At the GGA-PBE level, 6H-silicon carbide (-1.6% (0001) biaxial strain) shows a harmonic average of the effective mass of holes over crystal directions of 0.720 m₀, a ΔE vs. the undeformed cell of 10.96 meV per atom and a mean in-plane normal stress in the tension-positive convention of -9.900 GPa. When unstrained SiC (6H, P63mc) is measured, the hole mass is 1 m_e (single overall value).

At the SevenNet-l3i5+D3(BJ) (machine-learned potential) level, LuScO3 (space group P3m1) (+2.4% (0001) biaxial strain) shows a ΔE vs. the undeformed cell of 11.92 meV per atom and a mean in-plane normal stress in the tension-positive convention of 6.592 GPa.

At the GGA-PBE level, thortveitite-type Cd2As2O7 (space group C2/m) (-0.75% biaxial strain in the (001) plane) shows an a-axis length of 7.064 Å, a lattice parameter b of 9.177 Å, a c-axis length of 4.996 Å, a crystal density of 5.097 g/cc, an average distance from each atom to its closest neighbor of 1.814 Å and a distance from oxygen to the closest atom in its first coordination shell of 1.705 Å. In experiments on Cd2As2O7 (C2/m), a = 6.945, b = 9.037, c = 4.853 Å (X-ray diffraction, on the paper's own axes).

According to PET-OMat-S (machine-learned potential), Sc5InN6 (space group R32) has a polycrystalline shear modulus in the Voigt-Reuss-Hill approximation of 70.80 GPa, a Young's modulus (Voigt–Reuss–Hill average) of 184.3 GPa, a Poisson's ratio (Voigt–Reuss–Hill average) of 0.301, a longitudinal sound velocity vl (polycrystalline) of 7.672 km s⁻¹, an aggregate shear-wave velocity VS of 4.090 km s⁻¹ and a Debye characteristic temperature from elastic data of 566.5 K.